When KGeAsCl2 [P-6m2, no. 187] (pressure: 1.5 GPa) is calculated with DFT (LDA), the volume is 26 Å^3/atom. We ran PET-OMAD-S (machine-learned potential) on Hf2CB [R-3m] and found that its minimum optical phonon frequency ω_min at the Γ point (imaginary modes negative) is 135.6 1/cm. In experiments on ZnS (P63mc), the volume is 19.78 Å³/atom (16-layer polytype, diffraction). We ran PET-OMAD-S (machine-learned potential) on ZnS [P6_3mc, no. 186] (initially P63mc, polymorph 1) and found that its volume is 19 Å^3/atom. We ran PET-OMat-S (machine-learned potential) on BiPb2TaO6 [C2/m, no. 12] (remark: without LO-TO splitting) and found that its highest-frequency Γ mode without LO–TO splitting is 722 1/cm. Measurements on unstrained MoN (P63mc) find a volume of 10.01 Å³/atom (diffraction). When NiAs-type MoN [P63/mmc] (-0.5% biaxial strain in the (0001) plane) is calculated with DFT-PBEsol, the volume is 10 Å^3/atom. We ran DFT-PBE on an ultrathin sheet of TiSnSe4 (biaxial in-plane strain ε = +4%) (remark: doubtful) and found that its DOS within ~0.2 eV of E_F is 0.314 states/eV per atom. When AuAg4 [Ccce, no. 68] (fixed AuSn4 cell) is calculated with LAK (remark: doubtful: a control may not isolate what it is meant to, or may not be quite as described), the DOS within ~0.2 eV of E_F is 0.320 states/eV per atom. When ordered Ge0.5Si0.5P [P3m1, no. 156] (pressure: 2 GPa) is calculated with GLLB-SC (remark: doubtful), the effective mass of electrons is 0.37 mₑ.